Calculated properties

PBE predicts that Cs2BaHfS4 [P-3m1] has a mean atomic volume of 31.1 A^3/atom.
rVV10 gives RuPBr [P-6m2] a mean atomic volume of 22.1 A^3/atom.
PBEsol gives CdS [P6₃mc] a mean atomic volume of 24.8 A^3/atom. When CdS (F-43m) is measured, the volume is 24.81 Å³/atom (diffraction).
MACE-MPA-0 (machine-learned potential) gives SnPbZr₂O₆ [Pmm2] a mean atomic volume of 15.2 A^3/atom.
CHGNet 0.3.0+D3(BJ) (machine-learned potential) gives 3C-AlN a mean atomic volume of 10.4 A^3/atom. In the lab, AlN (P63mc) shows a volume of 10.43 Å³/atom (diffraction).
AM05 gives CsLuSn₂O₆ [Amm2] (external pressure of 1.5 GPa) a mean atomic volume of 14.0 A^3/atom.
r²SCAN+rVV10 predicts that Ta8Nb2Ge5 [C2/m] has a mean atomic volume of 18.0 A^3/atom.
PBE+U predicts that LuEu₂Rh₂Si₃ [Cmcm] has a mean atomic volume of 21.3 A^3/atom.
LDA gives Pb4SSe3 [Imma] a mean atomic volume of 26.3 A^3/atom.
PBE predicts that AlB₂ [P6/mmm] has a mean atomic volume of 8.6 A^3/atom.
SevenNet-l3i5 (machine-learned potential) predicts that YInN₂ [P4/mmm] (external pressure of 3 GPa) has a mean atomic volume of 13.8 A^3/atom.
PET-OMat-S+D3(BJ) (machine-learned potential) predicts that ordered Sc₀.₅In₀.₅N [R-3m] has a mean atomic volume of 12.0 A^3/atom.